Formula & Symmetry & System & lab value & Functional & Remark & Result \\
\hline
WZrSi & Fmmm & - & - & HSE06 hybrid DFT & - & volume 16.2 Å³ per atom \\
Ruddlesden-Popper Ba2SnO4 & I4/mmm & +1.5% shear strain between [001] and [100] & - & PBEsol0 & - & calculated E_gap 5.35 eV \\
AuBiF4 & I41/amd & - & - & HSE12s & - & calculated E_gap 3.91 eV \\
PbCa2Cl6 & C2/m & at the lattice parameters of Ca2PbBr6 & - & rVV10 & without LO-TO splitting & highest Γ-point phonon frequency 243 1/cm \\
Ruddlesden–Popper Sr3Ti2O7 & I4/mmm & +1.6% biaxial strain in the (001) plane, other dimensions held & unstrained Sr3Ti2O7 (I4/mmm): electronic permittivity 4.7 (powder, infrared reflectivity fit) & r2SCAN+D3(BJ)-ATM & - & wavenumber of the lowest-lying optical phonon at the Brillouin zone centre (negative if imaginary) -88.68 1/cm; direction-averaged optical dielectric constant 4.894; isotropically averaged refractive index n(λ → ∞) 2.212; optical anisotropy Δn (ne − no) -0.037 \\
Mo3AlGa2Sb3 & Fmm2 & -0.8% biaxial strain in the (100) plane & - & DFT (PBEsol) & - & electronic DOS in a window of about ±0.2 eV centered on the Fermi energy 0.150 states/eV per atom; energy relative to the unstrained structure 2.562 meV atom⁻¹; mean in-plane stress σ∥ (positive = tensile) -3.142 GPa \\
AlInAg2Pd2Zr2 & P-4m2 & - & - & r2SCAN meta-GGA & - & electronic DOS in a window of about ±0.2 eV centered on the Fermi energy 0.392 states/eV per atom \\
SiO2 & R32 & at 20 gigapascals & SiO2 (amorphous) at ambient pressure: band gap 8.9 eV (approximate) & HSE06 hybrid DFT & - & calculated E_gap 6.94 eV \\
ordered Cs0.5Rb0.5Se & Pmc2_1 & at the lattice parameters of CsRbTe2 & - & DFT (PBEsol) & - & calculated minimum direct band gap 1.410 eV \\
Sn2Al2Se3S & Fmm2 & ε = -4.5% along [010], all other strain components zero & - & DFT (PBEsol) & - & electronic DOS in a window of about ±0.2 eV centered on the Fermi energy 0.233 states/eV per atom; energy relative to the unstrained structure 9.346 meV atom⁻¹; uniaxial stress σ (positive in tension) -2.995 GPa \\
Al4NbY & F-43m & - & - & DFT (PBEsol) & - & polycrystalline longitudinal elastic wave velocity vl 6.932 km s⁻¹; polycrystalline transverse sound velocity 4.202 km s⁻¹; Debye temperature from elastic wave velocities 531.7 K \\
GaSc3YN5 & R3m & - & - & r2SCAN meta-GGA & - & directional harmonic mean hole mass ⟨1/mh*⟩⁻¹ 0.641 m_e \\
La5Cu & P4/mmm & - & - & rVV10 & - & electronic DOS in a window of about ±0.4 eV centered on the Fermi energy 1.518 states/eV per atom \\
CuY2Mg & P4mm & at the lattice parameters of MgY2Ag & - & AM05 & - & electronic DOS in a window of about ±0.2 eV centered on the Fermi energy 1.268 states/eV per atom; mean Fermi speed 2.695 10⁵ m/s; highest spin moment of any atom 0.012 μ_B \\
HfPbO3 & R3m & - & HfPbO3 (perovskite, Pbam): band gap 3.4 eV (optical measurement) & r2SCAN meta-GGA & - & calculated E_gap 3.54 eV \\
Sb2GeTe4 & C2/m & - & Sb2GeTe4 (layered tetradymite-like, R-3m): formation enthalpy -79.14 kJ/mol, or -0.1172 eV/atom (298 K, silver-saturated, extrapolated from 455-505 K, EMF of galvanic cells) & DFT (PBEsol) & - & ΔHf -0.06 eV atom⁻¹ \\